Calculated properties

With AM05, we obtain for tetragonal Ag1 H8 Li3 N4 (space group #82) ((001) plane strained biaxially by -3%) a harmonic average of the effective mass of holes over crystal directions of 2.463 m_0, a strain energy of 2.377 meV atom⁻¹ and an avg. in-plane stress (+ = tension) of -1.608 GPa. Calculations on RbCdScN2 (space group P-4m2) with DFT-LDA yield an E_f of -0.6 eV per atom. Calculations on YbMg2Sb2 (space group P-3m1) (-0.75% biaxial strain in the (0001) plane) with GGA-PBEsol (remark: without LO-TO splitting) yield an ω_max(Γ) of 249 cm-1. Calculations on orthorhombic hafnium zirconium titanium selenide HfZrTi2Se8 (space group #38) with GGA-PBEsol (remark: doubtful) yield an electronic DOS in a window of about ±0.4 eV centered on the Fermi energy of 0.340 states/eV per atom. Calculations on cubic elemental iron (Fe) (space group #225) with DFT-LDA yield a bulk modulus B_0 of 343 GPa. As measured, Fe (α, Im-3m) has a bulk modulus of 168 GPa (300 K). With RPBE, we obtain for tetragonal strontium barium titanium oxide SrBaTi2O6 (space group #123) (under biaxial strain of +2% in the (001) plane, other dimensions fixed) a calculated direct band gap of 1.992 eV. In experiments on SrBaTi2O6 (alloy, Pm-3m), the smallest direct gap is 3.96 eV (film, optical transmittance). Calculations on TiO2 (space group Pnma) with GGA-PBE yield a volume of 17 Å3/atom. In experiments on TiO2 (P42/mnm), the volume is 10.41 Å³/atom (diffraction). With r²SCAN, we obtain for NiSi2 (space group I4/mmm) a total DOS at the Fermi energy of 0.471 states/eV per atom, an average v_F of 7.108 10⁵ m/s and an energy difference ΔE with respect to the fluorite structure of 459.1 meV atom⁻¹.